| Crystal | Space group | System | Theory | Remark | Result | experimental value |
|---|---|---|---|---|---|---|
| EuAg$_{7}$ZnIn$_{7}$Te$_{12}$Se$_{4}$ | P1, #1 | - | r2SCANh | - | net spin moment 0.22 μB per atom | - |
| VO (vanadium monoxide) | Cmcm, #63 | - | r2SCAN+U | - | volume per atom 10.0 Å3/atom | VO (Fm-3m): volume 8.57 Å³/atom (diffraction) |
| TiSnS$_{2}$ | P$\bar{3}$m1, #164 | - | r2SCAN+rVV10 | - | net spin moment 0.00 μB per atom | - |
| SiS$_{2}$ (silicon disulfide) | P2$_{1}$/c, #14 | - | r2SCAN+D4 | - | volume per atom 23.8 Å3/atom | SiS2 (I-42d): volume 21.34 Å³/atom (diffraction) |
| half-Heusler YAuSn | - | - | r²SCAN | - | volume per atom 25.0 Å3/atom | YAuSn (P63mc): volume 22.87 Å³/atom (diffraction) |
| Ruddlesden–Popper bilayer strontium ruthenate | Ccce, #68 | - | r²SCAN | - | volume per atom 13.1 Å3/atom | Sr3Ru2O7 (I4/mmm): volume 12.96 Å³/atom (diffraction) |
| Yb$_{3}$SiO | Pnma, #62 | (111)-oriented surface | r2SCAN+rVV10 | - | specific surface energy 1.33 J/m² | - |
| Pb3BiIr4O14 | C2/m, No. 12 | - | r²SCAN | the magnetic order is undecided | maximum local magnetic moment 0.10 μB; spontaneous magnetization 0.03 T; absolute DOS spin polarization at E$_{F}$ 7 %; E(lowest non-FM order) − E(FM) 2 meV per magnetic atom | - |